First-principles data

Cs2V5O13 (space group I4mm) / DFT-PBEsol (remark: doubtful: the moment doesn't fit the electron count, so bands are partly filled on this k-mesh) / largest local spin magnetic moment μ_spin: 0.349 μB
RbTiSe2(001) (space group C2/c, #15), film thickness 8.3 Å / GAM / largest local spin magnetic moment μ_spin: 0.942 μB
BaFe2P2O8 (space group R-3, #148), Ge on the P site, 1 of 8 replaced / r2SCAN+rVV10 (remark: doubtful: the run may have ended in a false, metastable or unconverged electronic or spin state) / largest local spin magnetic moment μ_spin: 3.635 μB
angelellite (Fe4As2O11) (space group P-1, #2) / DFT-r2SCAN (remark: not the ground state) / largest local spin magnetic moment μ_spin: 4.168 μB [lab value: ordered moment = 3.34 μB (for Fe, neutron powder diffraction)]
MnPtSe4 (space group C2/m) / DFT-r2SCAN (remark: not the ground state; doubtful: the moment doesn't fit the electron count, so bands are partly filled on this k-mesh) / largest local spin magnetic moment μ_spin: 3.529 μB
LiOsF6 (space group R-3, #148) / r2SCAN+rVV10 (remark: doubtful: it relaxed to a cell whose proportions differ from the given one's by over 8%) / largest local spin magnetic moment μ_spin: 1.672 μB
Sr2GdO4(010) (space group Pbam, #55), film thickness 5.0 Å / HSEsol / largest local spin magnetic moment μ_spin: 6.829 μB
V3GeO8 (space group Immm, #71) / DFT-HSE06 / largest local spin magnetic moment μ_spin: 1.043 μB